Simulation summary

With HSE06, we obtain for trigonal GaBi3PoTe4 in P3m1 a calculated band gap of 0.47 eV.
Calculations on rhombohedral silver selenide in R-3 with HSE06 yield a calculated band gap of 2.50 eV. When Ag2Se (β) is measured, the band gap is 0.07 eV.
Calculations on rhombohedral WTlF6 in R-3m with HSE06 yield a calculated band gap of 2.04 eV.
Calculations on rhombohedral Cd3LiCsTe4 in R3m with HSE06 yield a calculated band gap of 1.65 eV.
With HSE06, we obtain for rhombohedral AlSiTe3 in R-3 a calculated band gap of 1.81 eV.
Calculations on Na2AuAs in Cmcm with HSE06 yield a calculated band gap of 0.69 eV.
With GW (G0W0 from r2SCAN), we obtain for monoclinic lithium metatitanate in C2/c a calculated band gap of 4.53 eV.
Calculations on cubic thallium iodide in I-43m with HSE06 yield a calculated band gap of 3.99 eV. In the lab, TlI (Cmcm) shows a band gap of 2.87 eV (single crystal, 2 K, polarised reflectance).